Computed values

DSH run on orthorhombic MgGeN2 in Pna21, Mg-site vanadium, 1 in every 8 substituted (remark: doubtful) finished: calculated widest gap near the Fermi level = 2.618 eV; vs experimental value: MgGeN2 (Pna21): band gap 4.28 eV (film, optical transmittance)
BEEF-vdW run on Ni3Sb2As2(010) surface in P21/c, film thickness 6.4 Å finished: work function = 4.9 eV
HSE06 run on Ga2AlPAs2 in Cm finished: calculated widest gap near the Fermi level = 2.065 eV, calculated gap between filled and empty levels = 2.065 eV
HISS run on Hf2Ta3Si4 in P21/c finished: density of states within about 0.4 eV of the Fermi level = 0.262 states/eV per atom
r2SCAN run on YRhPdIn(110) surface in F-43m, film thickness 7.0 Å finished: mean distance to the nearest neighbour = 2.772 Å, distance between the film's outermost nuclei = 4.855 Å, shortest distance between two atoms = 2.651 Å
AM05 run on Mg2Cd2S3Se in P4/mmm finished: bulk modulus = 75 GPa
TM run on FePt2Ni5 in Cmmm finished: density of states within about 0.4 eV of the Fermi level = 1.071 states/eV per atom, spin polarisation near the Fermi level = -51.71 %, largest spin moment on one atom = 2.998 μB
r²SCAN+D3(BJ) run on GaS in R-3m, Ru substituting for Ga, 1 in 14 finished: lattice constant a = 3.595 Å, lattice constant c = 23.04 Å, mean distance from the doped site to its 4 nearest neighbours = 2.310 Å, change in volume per atom = -0.427 %
PBEsol+DMFT run on ZnCr2SnO6 in R3, neutral missing Cr atom (site 2 of 2), calculated in a cell of 40 atoms finished: largest lasting moment of a d shell in the paramagnet = 2.934 μB, largest instantaneous moment of a d shell = 3.077 μB
HSE06 run on CaY2ZrO6 in R3, Y-site La (site 2 of 2), 1 in every 8 substituted (remark: doubtful: it includes the strain energy of another functional's geometry) finished: substitution energy = 0.5 eV
PBEsol run on Al4TiGeO10 in Amm2, Al-site Si (site 2 of 2), doped with 8.33% silicon finished: net spin moment of the cell = 1 μB, largest spin moment on one atom = 0.317 μB
PET-OMat-S (machine-learned potential) run on WRu3Si2 in P4/mmm finished: volume = 13 Å³ per atom